Calculated properties

## Lu$_{4}$SeS$_{3}$ [Cmmm, orthorhombic]
PBEsol results
atomic volume: 19.4 Å³/atom

## Fr4Mg2Se3O [Cm]
MS2 results
electron effective mass m*: 0.25 mₑ

## RuMoS4Cl [P4/nmm]
r²SCAN+rVV10 results
lowest zone-centre optic mode frequency (negative when imaginary): -85.26 1/cm

## CoIrSc$_{4}$ [P4/mmm, tetragonal]
BLYP results
degree of spin polarisation around E$_{F}$: 6.50 %
highest spin moment of any atom: 0.614 μB

## Ag4TeS5 [I4/m]
HSE06 results
density of states within about 0.2 eV of the Fermi energy: 0.390 states/eV per atom

## Co2Ge [Pnma], +1.6% uniaxial strain along [010], other dimensions held
PET-OMat-S (machine-learned potential) results
E$_{strained}$ − E$_{unstrained}$: 2.924 meV/atom
uniaxial stress (tension positive): 4.987 GPa

## ReW2S6 [Cm]
vdW-DF results
remark: doubtful: it includes the strain energy of another functional's geometry
ΔH$_{f}$: -0.72 eV atom⁻¹

## Co4RuSi5 [P4/m]
HSE06 results
atomic volume: 10.7 Å³/atom

## Co$_{3}$Ni$_{3}$RuTi [Amm2, orthorhombic]
PBEsol results
atomic volume: 11.4 Å³/atom

## TiAg [Pm-3m]
r²SCAN results
ΔH$_{f}$: 0.11 eV atom⁻¹
experiment: TiAg (P4/nmm): formation enthalpy = -3.199 kJ/mol, or -0.01658 eV/atom (powder, direct synthesis calorimetry)

## Ti2Co3Ni2Al3 [P4mm]
PBEsol results
index of refraction at 193 nm: 1.535
extinction coefficient at 193 nm: 2.293

## AlGa$_{4}$Fe [I4/mcm, tetragonal], +2% uniaxial strain along [110]
PBEsol results
net magnetization: 0.08 μB per atom

## GaCo$_{2}$Ir$_{2}$Cr$_{2}$Si [P$\bar{4}$m2, tetragonal]
PBEsol results
longitudinal wave velocity of the polycrystalline aggregate: 5.429 km s⁻¹
transverse acoustic velocity v$_{T}$ in polycrystalline form: 2.535 km s⁻¹
Debye temperature (elastic): 367.4 K

## Ga$_{2}$In$_{3}$BSb$_{6}$ [P3m1, trigonal], -1% biaxial strain in the (11-20) plane
r²SCAN results
perpendicular strain ε$_{⊥}$ along the (11$\bar{2}$0) normal: 0.784 %

## CuAg$_{7}$ [Fm$\bar{3}$m, cubic]
MACE-MPA-0 (machine-learned potential) results
VRH shear modulus G: 27.86 GPa
aggregate Young's modulus Y (VRH): 75.49 GPa
C$_{11}$: 105.8 GPa
C$_{12}$: 76.93 GPa
C$_{44}$: 43.22 GPa
Poisson's ratio from the Hill-averaged bulk and shear moduli: 0.355

## BaCu2FeS4 [I-42m]
AM05 results
density of states within about 0.2 eV of the Fermi energy: 0.493 states/eV per atom
degree of spin polarisation around E$_{F}$: 67.06 %
highest spin moment of any atom: 3.231 μB

## BAl$_{6}$P$_{2}$As$_{5}$ [Imm2, orthorhombic], -0.5% biaxial strain in the (001) plane
PET-MAD-S 1.6+D3(BJ) (machine-learned potential) results
atomic volume: 20.4 Å³/atom

## SeOH$_{2}$ [Pca2$_{1}$, orthorhombic]
PBEsol+D3 results
computed smallest direct gap: 2.436 eV

## Co$_{6}$Mn$_{5}$Ge [Immm, orthorhombic], +2% uniaxial strain along [001]
PBEsol results
lattice parameter a: 3.975 angstrom
b: 5.585 angstrom
c: 12.19 angstrom
calculated density: 8.599 g/cm3
average nearest-neighbor distance: 2.427 angstrom
shortest center-to-vertex distance in the Co coordination polyhedron: 2.422 angstrom

## IrSi$_{4}$O$_{10}$ [P4/ncc, tetragonal]
rVV10 results
remark: without LO-TO splitting
highest Γ-point phonon frequency: 1223 1/cm

## WCuO$_{3}$F$_{2}$ [P2$_{1}$/m, monoclinic]
CAM-B3LYP results
highest spin moment of any atom: 0.812 μB

## Ni$_{4}$PtCoW$_{6}$ [Amm2, orthorhombic], -1.5% biaxial strain in the (100) plane
r²SCAN results
density of states within about 0.4 eV of the Fermi energy: 0.739 states/eV per atom
E$_{strained}$ − E$_{unstrained}$: 12.10 meV/atom
mean in-plane stress σ$_{∥}$ (positive = tensile): -9.807 GPa

## Sn$_{2}$PdBa [Cmcm, orthorhombic]
PET-MAD-S 1.6 (machine-learned potential) results
compression modulus: 54 GPa

## Mg$_{9}$Te$_{2}$SeC$_{9}$ [P$\bar{6}$2m, hexagonal]
SCAN+rVV10 results
computed band gap E$_{g}$: 0.18 eV